Computed values

| Crystal | Space group | Method | Remark | Atomic volume [Å3/atom] | measured |
|---|---|---|---|---|---|
| SrMnO<sub>3</sub> (strontium manganese trioxide) | C222<sub>1</sub>, #20 | DFT-PBEsol | not the ground state | 11.6 | SrMnO3 (P63/mmc): volume 11.64 Å³/atom (diffraction) |